Sc5Rh4Cu in P4/mmm by r²SCAN -> density of electronic states g(E) within roughly 0.2 eV on either side of the Fermi level 0.403 states/eV per atom
Co6BSiGe in P-6, ferromagnetically ordered by mBEEF -> total magnetic moment per atom 0.77 μB per atom
CuCrTe2 in R-3m, pressure: 4 GPa by PBEsol -> a 3.712 Å, c-axis lattice parameter 23.39 Å, D_calc 6.617 g/cm^3, mean NN distance 2.451 Å, shortest bond length from Cu to its first coordination sphere 2.396 Å, d_max from Cu to its first coordination shell 2.396 Å
TiCrFe2Ir2Al2 in P-4m2 by SevenNet-l3i5 (machine-learned potential) (remark: not the ground state) -> min. optical phonon freq. at Γ (imag. as negative) 93.65 1/cm
ordered InP0.4Sb0.6 in Immm by r²SCAN -> calculated bandgap energy 0.00 eV
TiNb4Mo5 in P4/mmm by GAM -> ΔEf -0.08 eV atom⁻¹
VMoF6 in R-3 by EV93 -> total magnetic moment per atom 0.62 μB per atom
NiAgBi4 in P4/mmm, cell parameters taken from NiAgIn4 by r²SCAN -> mean NN distance 2.725 Å, mean bond length between the Bi site and its 9 nearest neighbours 2.966 Å
PdPt4 in C2/m by WC -> density of electronic states g(E) within roughly 0.2 eV on either side of the Fermi level 1.877 states/eV per atom
C6H5I2N in P212121, +1% biaxial strain in the (010) plane by r2SCAN+D3(BJ) -> average volume per atom 14.5 Å³/atom; vs observed: unstrained C6H5I2N (P212121): volume 14.58 Å³/atom (200 K, diffraction)
VCu8 in I4/mmm, uniaxial strain ε = +4.5% along [001] by PBEsol (remark: not the ground state) -> mean strain normal to the load axis -1.741 %
Cs2KVI6 in Fm-3m by PBEsol+SOC -> total magnetic moment per atom 0.20 μB per atom
HgGe2SnS4 in Cmmm by PBEsol -> density of electronic states g(E) within roughly 0.2 eV on either side of the Fermi level 0.154 states/eV per atom
C6H5BrN2 in P-1, pressure: 4 GPa by r2SCAN+D3(BJ) -> average volume per atom 9.7 Å³/atom
C4Cl4S3 in P-1 by rVV10 -> ΔEf -0.06 eV atom⁻¹
LuNi2Ge2 in I4/mmm by HSE06 -> calculated bandgap energy 0.00 eV